Calculated properties

Crystal & Space group & Case & observed & Method & Remark & Result \\
\hline
NaTiAsCl & No. 160 & - & - & LDA & - & density of states within about 0.2 eV of the Fermi level 0.677 states/eV per atom; mean Fermi velocity 2.652 10⁵ m/s \\
HfZr3Se8 & P-3m1 & sheet, 1 layer & - & MACE-MPA-0+D3(BJ) (machine-learned potential) & - & cleavage energy 0.42 J/m² \\
GdScO3 & Pnma & (100) surface, 11.5 Å film & - & r2SCAN & - & largest spin moment on one atom 6.870 μB \\
NiCuAl2 & P4/mmm & (110) surface, 6.1 Å film & - & PBE & - & density of states within about 0.2 eV of the Fermi level 0.407 states/eV per atom \\
Li₄GeO₄ & No. 63 & neutral oxygen vacancy defect (site 2 of 2), 36-site supercell, all Δμ = 0 relative to the elemental phases & - & PBEsol & - & formation energy 4.59 eV \\
VW3Ge2Si6 & C2/m & (100) surface, 11.8 Å film & - & r2SCAN & - & density of states within about 0.2 eV of the Fermi level 0.489 states/eV per atom \\
wurtzite AlAs & P63mc & - & AlAs (F-43m): shear modulus 44 GPa, Young's modulus 116 GPa & GFN1-xTB (tight binding) & - & shear modulus (Hill average) 27.53 GPa; Young's modulus (Hill average) 72.69 GPa; elastic constant C11 106.5 GPa; elastic constant C12 54.29 GPa; elastic constant C13 37.78 GPa; elastic constant C33 134.4 GPa \\
Hf2ZrSi3O12 & P1 & - & - & SevenNet-0 (machine-learned potential) & - & shear modulus (Hill average) 24.71 GPa; Young's modulus (Hill average) 63.31 GPa; highest zone-centre vibration of the computed cell 1050 cm⁻¹; energy of mixing from HfSiO4 and ZrSiO4 in the P2 structure -0.659 meV/atom; Poisson's ratio (Hill average) 0.281; longitudinal speed of sound in a polycrystal 4.446 km/s \\
ordered Sn₀.₅Si₀.₅O₂ (010) surface & No. 65 & film thickness 6.5 Å & - & LDA & - & electron affinity 6.29 eV \\
MnP-type IrSi (100) surface & - & film thickness 11.1 Å & - & PET-MAD-S 1.6 (machine-learned potential) & - & surface energy 2.63 J/m² \\
TiAu2 & I4/mmm & (001) surface, 16.9 Å film & - & PBE & doubtful & surface energy 1.74 J/m² \\
PtPdTe₄ & No. 14 & - & - & r2SCAN+rVV10 & - & lattice constant a 6.647 Å; lattice constant b 6.636 Å; lattice constant c 6.606 Å \\
ordered Ge₀.₅Si₀.₅O₂ (010) surface & No. 65 & film thickness 9.2 Å & - & PBE & - & electron affinity 5.43 eV \\
monoclinic Cu₂SnS₃ (010) surface & - & film thickness 5.8 Å & - & PBE & doubtful: the gap is so narrow that the bands may be crossed or inverted & calculated smallest direct gap 0.290 eV \\
MoO3-II & P21/m & sheet, 1 layer & - & vdW-DF2 & - & electron effective mass 0.64 electron masses \\
ordered Ta₀.₅Nb₀.₅N (112̄0) surface & No. 187 & film thickness 6.0 Å & - & PET-OMAD-S (machine-learned potential) & - & surface energy 2.53 J/m² \\
Zr₃Ti₄NbN₈ & No. 6 & - & - & MACE-MPA-0 (machine-learned potential) & - & shear modulus (Hill average) 120.2 GPa; Young's modulus (Hill average) 310.9 GPa; Poisson's ratio (Hill average) 0.293 \\
orthorhombic GeSe & - & 2D slab, 1-layer-thick film & GeSe (Pnma): electron affinity 4.27 eV (ionisation energy less the band gap) & LDA & - & electron affinity 3.56 eV \\
α-V2O5 & Pmmn & sheet, 2 layers & - & LDA & - & cleavage energy 0.53 J/m² \\
SnGe₃Si₂N₈ & No. 6 & - & - & LDA & - & calculated widest gap near the Fermi level 2.399 eV; calculated gap between filled and empty levels 2.399 eV \\
hcp Ni (101̄0) surface & No. 194 & film thickness 12.9 Å & - & WC & - & magnetic moment 0.65 μB per atom \\
InGaS₃ (010) surface & No. 9 & film thickness 13.3 Å & bulk InGaS3 (P61): band gap 2.73 eV (imaging spectroscopic ellipsometry) & HSE06@PBE & - & calculated smallest direct gap 2.576 eV \\
LiBiO₃ & No. 148 & - & - & r2SCAN+D4 & - & hole mass (harmonic mean over directions) 2.704 m_e \\
Ba3HfZr2O9 & P2/m & neutral O vacancy (site 1 of 4), 30-atom cell, from the pure elements & - & MACE-MPA-0 (machine-learned potential) & - & formation energy 6.43 eV \\
rock-salt NaBr & Fm-3m & (110) surface, 4.3 Å film & - & PBE+D4 & - & ionization energy 6.18 eV \\
Ga3AlAs4 & P3m1 & - & Ga0.75Al0.25As (alloy, F-43m): band gap 1.81 eV (film, 300 K, direct, reflectivity) & PBE0@PBE & - & calculated band gap 1.75 eV \\
aurostibite (AuSb₂) & - & neutral gold-on-antimony antisite defect, supercell size: 24 atoms & - & PBE & - & mean outward shift of the defect site's first shell of neighbours -0.031 Å; largest shift of a host atom 0.248 Å \\
WGeSi (110) surface & No. 107 & film thickness 9.2 Å & - & PBE & - & density of states within about 0.2 eV of the Fermi level 0.571 states/eV per atom \\
cubic Ca₃NAs & - & - & - & PBE & - & lattice constant a 4.770 Å; density 3.200 g/cm³; mean distance to the nearest neighbour 2.583 Å; mean distance from As to its 12 nearest neighbours 3.373 Å \\
ordered Mg₀.₂₅Zn₀.₇₅O (010) surface & No. 8 & film thickness 6.5 Å & - & r2SCAN & - & electron affinity 3.85 eV \\
SiGe & Cm & neutral Si-on-Ge antisite (site 1 of 6), 36-atom cell, Si-rich & - & PET-OMat-S (machine-learned potential) & - & formation energy 0.23 eV \\
AlBN₂ (112̄0) surface & No. 156 & film thickness 4.3 Å & - & r2SCAN+rVV10 & doubtful: it includes the strain energy of another functional's geometry & surface energy 1.84 J/m² \\